Simulation summary

DFT-r2SCAN run on magnetite (Fe3O4) (Fd-3m) (remark: without LO-TO splitting) finished: maximum zone-center phonon frequency (no LO-TO splitting) = 661 1/cm [observed: highest zone-centre phonon 670 cm⁻¹ (cubic spinel (above Verwey transition), single crystal, 150 K, polarized Raman scattering)]